{"compound": "Hg4ZnS5 (mercury zinc sulfide)", "space_group": "No. 119", "method": "optPBE-vdW", "atomic volume [Å³/atom]": 25.9}
{"compound": "Cd3SnSe4 (cadmium tin selenide)", "space_group": "No. 221", "method": "DFT (LDA)", "atomic volume [Å³/atom]": 22.3}
{"compound": "Ga4InP2As3", "space_group": "No. 160", "system": "+2.4% biaxial strain in the (0001) plane", "method": "DFT-PBEsol", "atomic volume [Å³/atom]": 23.5}
{"compound": "intermetallic TiAu5", "space_group": "No. 65", "method": "HSEsol", "atomic volume [Å³/atom]": 16.8}
{"compound": "Pt2Se3Te", "space_group": "No. 156", "system": "+1% uniaxial strain along [1-100]", "method": "optPBE-vdW", "atomic volume [Å³/atom]": 23.0}
{"compound": "theta-CuAl2", "method": "PET-OMat-S (machine-learned potential)", "atomic volume [Å³/atom]": 14.9, "measured": "volume 14.96 Å³/atom (diffraction)"}
{"compound": "CuAgCdSiTe4", "space_group": "I-4", "method": "DFT-HSE06", "atomic volume [Å³/atom]": 29.9}
{"compound": "In5Sb3Te3", "space_group": "No. 25", "method": "GAM", "atomic volume [Å³/atom]": 40.3}
{"compound": "Ag2SnCl6", "space_group": "R-3", "method": "PET-MAD-S 1.6 (machine-learned potential)", "atomic volume [Å³/atom]": 25.6}
{"compound": "Ba2LaNbO6 (barium lanthanum niobium oxide)", "space_group": "No. 12", "system": "+1% uniaxial strain along [100]", "method": "DFT-PBEsol", "atomic volume [Å³/atom]": 15.9, "measured": "unstrained Ba2LaNbO6 (C2/m): volume 16.10 Å³/atom (diffraction)"}
{"compound": "HgZn3S3Se", "space_group": "P3m1", "method": "optB88-vdW+U", "atomic volume [Å³/atom]": 21.8}
{"compound": "intermetallic Ta3Zn", "space_group": "No. 223", "method": "DFT-HSE06", "atomic volume [Å³/atom]": 17.1}